DFT results

PBE+U run on BaGd2Te4 (No. 62) finished: a = 13.87 angstrom, cell length b = 4.532 angstrom, unit-cell parameter c = 16.43 angstrom [measured: a = 13.692, b = 4.482, c = 16.26 Å (single crystal, 153 K, single-crystal X-ray diffraction, on the paper's own axes)]
PBE+D4 run on In2GaAl3N6 (No. 8), (001) plane strained biaxially by -1.2% finished: CBM effective mass = 0.20 m_0
PBE+U run on NaNiSi2O6 (No. 21) finished: total magnetic moment per atom = 0.00 μB/atom
DFT-PBEsol run on CuS (copper(II) sulfide) (No. 131), uniaxial strain ε = +3% along [110] finished: average volume per atom = 17.6 Å3/atom [measured: unstrained CuS (P63/mmc): volume = 17.01 Å³/atom (diffraction)]